DFT results

formula & space group & system & experimental value & theory & result \\
\hline
AgLiCl2 & P4/mmm, #123 & - & - & HSE06 & calculated VBM–CBM gap 2.88 eV \\
Ba2K4Sb2O & I4/mmm, #139 & - & - & r²SCAN & magnetization M 0.00 μB/atom \\
Li3Rh & Pm-3n & - & - & the learned potential PET-MAD, at its own relaxed structure and not DFT's & mean atomic volume of the MLFF-optimized structure 13.48 Å3/atom; formation energy ΔE_f with structures relaxed and evaluated by a machine-learned interatomic potential -0.002 eV atom⁻¹; ΔE_MLIP vs. competing phases (all phases MLIP-relaxed) 100 meV atom⁻¹ \\
matlockite-type BaIF & P4/nmm & - & - & r²SCAN & calculated VBM–CBM gap 4.53 eV \\
CsLaS2 & R-3m & - & - & HSE06 & calculated VBM–CBM gap 3.32 eV \\
BaSiN2 & C2/c, #15 & - & BaSiN2 (Cmce): volume 15.09 Å³/atom (150 K, diffraction) & r²SCAN & V/N 16.3 Å3/atom \\
IrCaGe3 & I4mm, #107 & - & - & r²SCAN & calculated density 7.67 g/cm³; energy relative to competing phases 1 meV atom⁻¹; crystal binding energy relative to isolated atoms 4.70 eV atom⁻¹; electronic density of states at the Fermi level N(E_F) 0.32 per eV per atom \\
SrHgO2 & R-3m & - & - & HSE06 & calculated minimum vertical gap between the valence and conduction bands 4.23 eV \\
Mg3AsH & Pm-3m, #221 & - & - & r²SCAN & V/N 16.6 Å3/atom \\
FeLi4O5 & I4/m, #87 & - & - & r²SCAN & E_f -1.67 eV atom⁻¹ \\
Ti2Sc3Sb3 & P63/mcm, #193 & - & - & PBEsol & E_f -0.84 eV atom⁻¹ \\
half-Heusler AuLiSb & - & - & - & r²SCAN & spectral width of the transparent region above the lowest plasmon frequency 0.00 eV; hyperbolic bandwidth 0.00 eV; chroma in the L*a*b* color space 55; L* colour parameter 76; CIELAB red–green component 14; color coordinate b* 53 \\
Li3Lu3AlSi2 & P-62m & - & - & r²SCAN & magnetization M 0.00 μB/atom \\
CuPdLi & Cmmm, #65 & - & - & PBE & calculated density 7.41 g/cm³; energy relative to competing phases 17 meV atom⁻¹; crystal binding energy relative to isolated atoms 3.22 eV atom⁻¹; electronic density of states at the Fermi level N(E_F) 0.24 per eV per atom \\
CsInTeCl6 & F-43m & - & - & HSE06 & calculated minimum vertical gap between the valence and conduction bands 3.40 eV \\
TaNdO4 & P21, #4 & - & - & PBEsol, of the electrons alone, at long wavelengths & optical refractive index 2.261; birefringence 0.051 \\
Zn3MgLiP3 & Cm, #8 & - & - & r²SCAN & r2SCAN electronic dielectric constant 9.09 \\
wolframite-type WMgO4 & - & - & band gap 4.06 eV (wolframite, monoclinic) & HSE06 & calculated VBM–CBM gap 4.95 eV \\
LiTaSiO5 & Cc & - & LiTaSiO5 (P21/c): volume 11.91 Å³/atom (diffraction) & r²SCAN & V/N 11.9 Å3/atom \\
PdNbSi & Pnma, #62 & - & - & r²SCAN & calculated density 8.36 g/cm³; crystal binding energy relative to isolated atoms 5.78 eV atom⁻¹; electronic density of states at the Fermi level N(E_F) 0.553 per eV per atom \\
PdTe & Fm-3m & - & PdTe (kotulskite, nickeline type, P63/mmc): density 9.18 g/cm³ & PBEsol & calculated density 9.31 g/cm³; electronic density of states at the Fermi level N(E_F) 0.60 per eV per atom \\
ZrO5C4 & P1, #1 & - & - & r2SCAN+rVV10 & E_f -1.40 eV atom⁻¹ \\
ZnGeSe2 & P3m1 & - & - & a calculation of masses (PBEsol's bands fitted to HSE06's, with spin-orbit coupling) & assured HSE06 electron DOS effective mass 0.60 mₑ \\
Fr2GeF6 & Fm-3m & - & - & HSE06 & high-frequency dielectric constant ε_∞ 1.99; wavenumber of the lowest optical phonon at the Γ point 43 cm^-1; top of the phonon spectrum at Γ with the LO–TO correction applied 615 cm^-1 \\
AuPO4 & C2/c, #15 & - & - & HSE06 & calculated VBM–CBM gap 3.67 eV \\
Hf9Mg4Li2N14 & P-3m1, #164 & pH: 7 & - & a Pourbaix diagram (r2SCAN+rVV10, with tabulated energies of ions and oxides) & Gibbs free energy relative to the stable Pourbaix phases at 1.23 V and pH 7 3.51 eV atom⁻¹; fraction of non-O, non-H atoms dissolved or released as gas at pH 7 and 1.23 V 69 %; volume ratio of oxygen-containing solid products to the parent phase at pH 7 and 1.23 V 1.0 \\
Na3AuS2 & R-3c & - & - & r2SCAN+rVV10 & pressure derivative of the average refractive index (dn/dP) 14.15 10⁻³ per GPa; max. stress optical coefficient (SOC) 17.37 per TPa; maximum acousto-optic figure of merit M_2 for longitudinal waves 8.10 10⁻¹⁵ s³/kg; max. Brillouin FOM (n⁷p²/ρv) 590.3 10⁻⁹ m² s/kg \\
PmErIn2Te4 & R-3m & - & - & PBEsol, harmonic & lowest Γ-point optical phonon frequency (PBEsol, negative if imaginary) 37 cm^-1; highest zone-centre vibrational frequency in PBEsol neglecting LO–TO splitting 157 cm^-1; lowest phonon frequency at cell-doubling q-points (PBEsol, negative if imaginary) 23 cm^-1; most negative imaginary-mode wavenumber calculated with the PBEsol functional (0 if none) 0 cm^-1; highest phonon frequency calculated with PBEsol 157 cm^-1; ⟨ω_ph⟩ from PBEsol 85 cm^-1 \\
Sn2In2Cd & P-3m1, #164 & - & - & r2SCAN+rVV10 & solar-weighted absorptance of a planar surface 11 %; plasmonic quality factor −ε_1/ε_2 at 633 nm 2.35; reflectivity R(λ = 633 nm) 89 %; luminous transmittance in daylight (10 nm film) 12 %; reflectance difference between polarizations at 633 nm 2 points; average interband ε_2 from 800 to 2500 nm 99.2 \\
rock-salt HfN & Fm-3m & - & - & phonons alone in r2SCAN, at 300 K & electronic mean free path ℓ at T = 300 K calculated with r²SCAN 4.4 nm \\
Mg5Hg4Sb & P4/mmm & - & - & r2SCAN+rVV10 & V/N 20.9 Å3/atom \\
PdPbF4 & I4/mcm, #140 & - & - & HSE06 & calculated VBM–CBM gap 2.99 eV \\